Formula; Symmetry; expt.; Theory; Volume [Å³ per atom]
CdO; Fm-3m; volume = 12.94 Å³/atom (diffraction); MS2; 12.9